First-principles data

hexagonal Ge3Si3N8 [P-6], +1% biaxial strain in the (0001) plane
functional: DFT (PBE)
volume: 11.8 Å3/atom

tetragonal NbNO [I41md], +2% uniaxial strain along [110]
functional: DFT (PBEsol)
volume: 13.0 Å3/atom
experimental value: unstrained NbNO (P21/c): volume 10.65 Å³/atom (diffraction)

HfVB2 [Pmn21]
functional: PET-OMAD-S (machine-learned potential)
volume: 10.8 Å3/atom

hcp copper, +1.5% biaxial strain in the (10-10) plane
functional: MEAM (force field)
volume: 12.0 Å3/atom
experimental value: unstrained Cu (Fm-3m): volume 11.49 Å³/atom (180 K, diffraction)

tetragonal lead strontium niobium oxide PbSrNb2O6 [P4/mmm]
functional: DFT (PBE)
volume: 13.5 Å3/atom

GeSn8C [Imm2]
functional: DFT (PBEsol)
volume: 29.7 Å3/atom

hexagonal tungsten aluminum nitride W2AlN [P63/mmc], -2% biaxial strain in the (11-20) plane
functional: DFT (PBE)
volume: 12.7 Å3/atom

hexagonal Re3As2S3 [P-62m]
functional: PET-OMAD-S (machine-learned potential)
volume: 15.7 Å3/atom

orthorhombic hafnium zirconium sulfide HfZr3S8 [Cmmm]
functional: DFT (PBEsol)
volume: 19.5 Å3/atom

4H-germanium, +2.25% biaxial strain in the (0001) plane
functional: Tersoff (force field)
volume: 23.5 Å3/atom
experimental value: unstrained Ge (Fd-3m): volume 22.63 Å³/atom (298 K, diffraction)

B2 lithium auride
functional: SevenNet-0 (machine-learned potential)
volume: 15.4 Å3/atom

monoclinic tungsten molybdenum nitride WMoN [P2/m]
functional: RPBE
volume: 12.3 Å3/atom

monoclinic magnesium cadmium zinc oxide Mg6CdZnO8 [P2/m]
functional: vdW-DF-C09
volume: 10.0 Å3/atom

tetragonal tin magnesium oxide Sn3MgO4 [P4mm]
functional: r2SCAN+rVV10
volume: 17.4 Å3/atom

Ge5SnN8 [I-4]
functional: rev-vdW-DF2
volume: 12.3 Å3/atom

Ga3NO3 [R-3m], -1% uniaxial strain along [11-20]
functional: DFT (PBE)
volume: 10.7 Å3/atom